Calculated properties

With GGA-PBEsol, we obtain for Si$_{5}$C$_{2}$Ge$_{3}$ (R3m, no. 160) a C$_{33}$ of 260.3 GPa, a C$_{44}$ of 54.44 GPa, a VRH Poisson's ratio of 0.276, an empirical-model Hv of 7.512 GPa, a polycrystalline longitudinal elastic wave velocity v$_{l}$ of 6.438 km s⁻¹ and a v$_{t}$ (polycrystal) of 3.579 km s⁻¹. With r²SCAN, we obtain for ZrRhPdAu (Pmmm, no. 47) (under uniaxial strain of -0.8% in the [010] direction) a volume per atom of 16.2 Å3/atom. With rVV10, we obtain for VReS3Se (P3m1) a min. optical phonon freq. at Γ (imag. as negative) of 33.34 cm⁻¹. With AM05, we obtain for CdHf$_{3}$N$_{4}$ (Pm-3m, no. 221) a volume per atom of 11.7 Å3/atom. With rVV10, we obtain for ZrVSe$_{4}$ (C2/m, no. 12) (remark: without LO-TO splitting) a maximum zone-center phonon frequency (no LO-TO splitting) of 249 cm⁻¹. With r2SCAN+rVV10, we obtain for SnPt$_{2}$SSe$_{5}$ (P3m1, no. 156) a formation energy of -0.44 eV/atom. Calculations on KGaTe$_{2}$ (I4/mcm, no. 140) with MS-PBEl yield a harmonic average of the effective mass of holes over crystal directions of 0.623 m0. Calculations on SrGa$_{4}$O$_{7}$ (C2/c, no. 15) (under uniaxial strain of +1.5% in the [010] direction) with r2SCAN+D3(BJ)-ATM yield a volume per atom of 14.2 Å3/atom. As measured, unstrained SrGa4O7 (C2/c) has a volume of 14.11 Å³/atom (diffraction). Calculations on Ni$_{3}$Sn$_{4}$ (C2/m, no. 12) (at a pressure of 20 GPa) with r²SCAN yield a density of electronic states g(E) within roughly 0.2 eV on either side of the Fermi level of 0.325 states/eV per atom. Calculations on Sc$_{2}$InAl$_{3}$N$_{6}$ (P-3m1, no. 164) ((0001) in-plane biaxial strain of +1.6%) with PET-OMAD-S (machine-learned potential) yield a volume per atom of 10.2 Å3/atom. Calculations on Zn$_{3}$Zr$_{2}$TiN$_{6}$ (C2/m, no. 12) with GGA-PBEsol yield a v$_{t}$ (polycrystal) of 3.277 km s⁻¹ and a Debye temperature from elastic constants of 489.8 K. Calculations on Li3PSe4 (P-43m) with HSE yield a C$_{44}$ of 3.30 GPa, a VRH Poisson's ratio of 0.274, a polycrystalline longitudinal elastic wave velocity v$_{l}$ of 2.617 km s⁻¹, a v$_{t}$ (polycrystal) of 1.460 km s⁻¹ and a Debye temperature from elastic constants of 153.9 K. With PET-MAD-S 1.6 (machine-learned potential), we obtain for La$_{3}$Y$_{3}$Bi$_{3}$Te$_{2}$Se (Cm, no. 8) (at a pressure of 2 GPa) a volume per atom of 30.8 Å3/atom. With DFT-LDA, we obtain for ZnNi$_{2}$Sb (Fm-3m, no. 225) a formation energy of -0.13 eV/atom. Calculations on VSi$_{2}$ (Cmcm, no. 63) (with the lattice vectors of TiSi$_{2}$) with r²SCAN (remark: without LO-TO splitting) yield a maximum zone-center phonon frequency (no LO-TO splitting) of 406 cm⁻¹. Calculations on Au$_{4}$Si (I-42m, no. 121) with PET-OMat-S (machine-learned potential) yield a volume per atom of 18.5 Å3/atom. With HISS, we obtain for ZrTe (P4/nmm, no. 129) ((001) in-plane biaxial strain of +2.4%) a theoretical energy band gap of 0.00 eV. Calculations on Y6MoO12 (R-3) (+1.5% shear strain between [11-20] and [1-100]) with GGA-PBEsol (remark: without LO-TO splitting) yield a maximum zone-center phonon frequency (no LO-TO splitting) of 748 cm⁻¹. Calculations on trigonal Se (P3$_{1}$21, no. 152) ((11-20) in-plane biaxial strain of -0.8%) with HSE06+D3(BJ) yield a theoretical E$_{g}$ (direct) of 1.867 eV. When unstrained Se (P3221) is measured, the smallest direct gap is 1.95 eV (at an unstated temperature). With evGW0@r2SCAN, we obtain for ScGa$_{2}$AlN$_{4}$ (Amm2, no. 38) ([100] axis strained by +1.5%, remaining dimensions unchanged) a theoretical energy band gap of 3.71 eV. Calculations on AgGaSO$_{5}$ (C2/c, no. 15) (with the lattice vectors of AgInSO$_{5}$) with HSE yield a theoretical energy band gap of 3.05 eV. Calculations on Sc$_{2}$TiZnC (P4/mmm, no. 123) with r²SCAN yield a density of electronic states g(E) within roughly 0.2 eV on either side of the Fermi level of 0.671 states/eV per atom. Calculations on HfZr$_{2}$N (Immm, no. 71) with optPBE-vdW yield a theoretical energy band gap of 0.00 eV. With r2SCAN+D3(BJ), we obtain for CuSbS$_{4}$ (C2/c, no. 15) a density of 3.438 g/cm^3, a mean nearest-neighbour (NN) spacing of 2.250 Å, a unit-cell edge length a of 12.51 Å, a b of 8.507 Å, a cell length c of 5.782 Å and a ∠(a, c) of the conventional cell of 100.1 degrees.